Simulation summary

| compound | symmetry | case | functional | remark | atomic volume [A^3/atom] | lab value |
|---|---|---|---|---|---|---|
| MgHgZnS3 | P3m1, #156 | - | PBEsol | - | 22 | - |
| ordered In0.2Ga0.8As0.6Sb0.4 | Cm, #8 | - | SevenNet-0 (machine-learned potential) | - | 27 | - |
| Mn2GeMoO7 | Cm, #8 | -2% biaxial strain in the (001) plane | PBEsol | - | 13 | - |
| Co2Ag3Cu11 | P3m1 | -1.6% uniaxial strain along [0001] | LDA | - | 12 | - |
| Sr2ZrRuO6 | I4/m, #87 | +2% uniaxial strain along [001] | MACE-MPA-0 (machine-learned potential) | - | 14 | - |
| WZ aluminum arsenide | - | - | PBEsol | - | 23 | AlAs (F-43m): volume 22.67 Å³/atom (diffraction) |
| antimony | Pm-3m, #221 | at 8 GPa | PBEsol | - | 26 | Sb (Pm-3m) at ambient pressure: volume 31.55 Å³/atom (diffraction) |
| ordered In0.75Ga0.25P0.25Sb0.75 | Pmm2, #25 | +2.25% biaxial strain in the (001) plane | PBEsol+D3 | - | 31 | - |
| trigonal selenium | P3_221, #154 | - | r²SCAN+D3(BJ) | doubtful: it relaxed to a cell whose proportions differ from the given one's by over 8% | 27 | volume 26.10 Å³/atom (diffraction) |
| Si3Ge2Sn | Imm2, #44 | -1.6% uniaxial strain along [100] | GFN1-xTB (tight binding) | - | 24 | - |
| InAlAsBi | Pmm2, #25 | -1% biaxial strain in the (100) plane | PET-MAD-S 1.6+D3(BJ) (machine-learned potential) | - | 29 | - |
| ordered AlTe0.25Se0.25S0.5 | P3m1, #156 | - | SevenNet-l3i5+D3(BJ) (machine-learned potential) | - | 25 | - |
| In3Ga2AlN6 | Cm, #8 | at 12 GPa | PBE | - | 13 | - |
| β-BaCu2S2 | - | - | r2SCAN | - | 19 | BaCu2S2 (Pnma): volume 19.67 Å³/atom (diffraction) |
| ordered SnS0.2Te0.8 | I4/mmm, #139 | -1.5% uniaxial strain along [001] | PBE | - | 31 | - |
| Ba2NiB6O12 | R-3, #148 | - | PBE+U | - | 12 | - |
| tin dioxide | P6_222, #180 | at 6 GPa | PBE | - | 19 | SnO2 (P42/mnm) at ambient pressure: volume 11.92 Å³/atom (diffraction) |
| YSc2AlN4 | I-4m2, #119 | - | PET-OMat-S (machine-learned potential) | - | 12 | - |
| Co3NiSi4 | R3, #146 | at 1.5 GPa | r2SCAN | - | 11 | - |
| HfTaTiO6 | Imm2, #44 | - | MACE-MPA-0 (machine-learned potential) | - | 10 | - |
| InGa5Se4S2 | Cm, #8 | +2.4% biaxial strain in the (100) plane | PBE+D3(BJ) | - | 25 | - |
| Zr4MoC5 | R-3m, #166 | +1.6% uniaxial strain along [0001] | r2SCAN | - | 13 | - |
| SnSiO4 | P2 | -2% biaxial strain in the (001) plane | rigid-ion Morse (force field) | - | 15 | - |
| rhombohedral BaTiO3 | R3m | - | rigid-ion Morse (force field) | doubtful | 13 | volume 12.83 Å³/atom (diffraction) |